Ba12Zn12PdZrS28 in I4/m, tetragonal
functional: HSEsol
volume per atom: 23.5 Å^3/atom

Ca2FeAlO6 in P2_1/c, monoclinic
functional: DFT (r2SCAN)
volume per atom: 10.1 Å^3/atom

Ba7ZnIr8F48 in P1, triclinic
functional: DFT (r2SCAN)
volume per atom: 14.3 Å^3/atom

K2Os2O9 in C2/c, monoclinic
functional: DFT (r2SCAN)
volume per atom: 17.7 Å^3/atom

NiSn2 in Fm-3m, cubic
functional: DFT (r2SCAN)
volume per atom: 20.1 Å^3/atom

BaC2O2N2 in R-3c, rhombohedral
functional: DFT (r2SCAN)
volume per atom: 14.1 Å^3/atom

Bi3CuO5 in P2_1/m, monoclinic
functional: r2SCAN+U+rVV10
volume per atom: 16.9 Å^3/atom

BiInO4 in P2/c, monoclinic
functional: DFT (r2SCAN)
volume per atom: 13.1 Å^3/atom

Pd3Pt3Pb2Si in P-62m, hexagonal
functional: DFT (r2SCAN)
volume per atom: 17.2 Å^3/atom

trirutile Ta2VO6
functional: PBE0
volume per atom: 11.6 Å^3/atom
lab value: volume = 11.05 Å³/atom (diffraction)

Pt8CuAg13Au2 in Cm, monoclinic
functional: DFT (r2SCAN)
volume per atom: 16.3 Å^3/atom

HfO2 in P-3m1, trigonal
functional: r2SCAN+rVV10
volume per atom: 13.7 Å^3/atom
lab value: HfO2 (P21/c): volume = 11.53 Å³/atom (diffraction)

BaLuHO2 in P2_12_12_1, orthorhombic
functional: DFT (r2SCAN)
volume per atom: 16.0 Å^3/atom

HfFeCo in Imma
functional: DFT (r2SCAN)
volume per atom: 14.1 Å^3/atom

W7Se22 in P1, triclinic
functional: r2SCAN+rVV10
volume per atom: 24.9 Å^3/atom

KLa7Pt2Rh2Te6 in P-3m1, trigonal
functional: r2SCAN+rVV10
volume per atom: 30.7 Å^3/atom

Ca3SnBr8 in R-3m, rhombohedral
functional: r2SCAN+rVV10
volume per atom: 32.6 Å^3/atom

RbBiO3 in R-3, rhombohedral
functional: DFT (r2SCAN)
volume per atom: 18.4 Å^3/atom

Sr5AuBi3 in P6_3/mcm, hexagonal
functional: r2SCAN+rVV10
volume per atom: 34.5 Å^3/atom

TlCu2O4 in I41/a
functional: r2SCAN+U+rVV10
volume per atom: 10.8 Å^3/atom

RbBe2(BO3)F2 in R32
functional: DFT (r2SCAN)
volume per atom: 12.5 Å^3/atom
lab value: volume = 12.53 Å³/atom (293 K, diffraction)

IrTa7Nb7ReO40 in P1, triclinic
functional: r2SCANh
volume per atom: 17.7 Å^3/atom

MgAl2SiP4 in Pmn2_1, orthorhombic
functional: DFT (r2SCAN)
volume per atom: 20.8 Å^3/atom

RhTl in Pm-3m, cubic
functional: r2SCAN+rVV10
volume per atom: 17.5 Å^3/atom

LaCeN2 in R-3m, rhombohedral
functional: DFT (r2SCAN)
volume per atom: 17.3 Å^3/atom

W2O3(PO4)2 in P21/c
functional: r2SCAN+U
volume per atom: 12.7 Å^3/atom

Mg8WO4(SO4)7 in Cm
functional: r2SCAN0
volume per atom: 11.2 Å^3/atom

TaIrSn in P-4m2, tetragonal
functional: DFT (r2SCAN)
volume per atom: 20.0 Å^3/atom

Ag2CdSiS4 in Pc, monoclinic
functional: DFT (r2SCAN)
volume per atom: 22.3 Å^3/atom

LiZrPt2 in Fm-3m
functional: DFT (r2SCAN)
volume per atom: 16.3 Å^3/atom

ordered K0.5Li0.5Ni3SbO6 in C2/m, monoclinic
functional: r2SCAN+U
volume per atom: 12.2 Å^3/atom

PrB2C2 in P4/mbm
functional: DFT (r2SCAN)
volume per atom: 11.3 Å^3/atom
lab value: volume = 11.07 Å³/atom (diffraction)